Simulation summary

1. T2-phase NaNbO3, -1% biaxial strain in the (100) plane: PBEsol conduction-band effective mass 0.40 mₑ
2. c-Zr3N4: PBEsol (remark: without LO-TO splitting) highest-frequency Γ mode without LO–TO splitting 651 cm⁻¹
3. tetragonal BaC2 in I4/mmm: HSE06@PBE theoretical Eg 2.8 eV
4. orthorhombic CaZn2NSb in Pmmm: LAK theoretical Eg 0.0 eV
5. body-centered tetragonal In, at 8 GPa: PBE+D4 average volume per atom 23 Å3/atom [measured: In (I4/mmm) at ambient pressure: volume = 25.49 Å³/atom (diffraction)]
6. rhombohedral Mg2AuCu3 in R-3m, -0.75% biaxial strain in the (0001) plane: PBE average volume per atom 16 Å3/atom
7. InCu7O4 in C2/m: optB86b-vdW orientationally averaged effective hole mass (harmonic average) 1.474 mₑ
8. monoclinic GaAlO3 in Cm: HSE06@PBE theoretical direct band gap 4.820 eV [measured: GaAlO3 (alloy, R-3c): band gap = 6.45 eV (film, XPS energy-loss onset)]
9. orthorhombic Cu3PSb in Pmm2: PET-OMat-S (machine-learned potential) (remark: without LO-TO splitting) highest-frequency Γ mode without LO–TO splitting 340 cm⁻¹
10. trigonal TiSiO4 in P-3m1, at 4 GPa: rigid-ion Morse (force field) average volume per atom 19 Å3/atom
11. cubic RbCdCl3: PET-OMAD-S (machine-learned potential) polycrystalline longitudinal elastic wave velocity vl 3.900 km s⁻¹, isotropic aggregate VS 2.040 km s⁻¹, ΘD (elastic) 224.6 K
12. tetragonal ordered Cd0.5Zn0.5O in P-4m2, on the lattice of MgZnO2: optB88-vdW (remark: without LO-TO splitting) highest-frequency Γ mode without LO–TO splitting 609 cm⁻¹
13. TiTaC2 in P4/mmm: r2SCAN K0 306 GPa
14. tetragonal PbZrO3 in P4mm: mBJ theoretical direct band gap 3.765 eV
15. BaZn2CTe in P3m1, on the lattice of BaCd2CTe: PET-MAD-S 1.6 (machine-learned potential) elastic stiffness c11 -141.5 GPa, elastic stiffness c12 191.6 GPa, elastic stiffness c13 11.56 GPa, elastic stiffness c33 67.43 GPa, elastic stiffness c44 16.91 GPa
16. tetragonal NaSr2Ta3O10 in P4/mmm: SevenNet-l3i5+D3(BJ) (machine-learned potential) E_form -2.9 eV per atom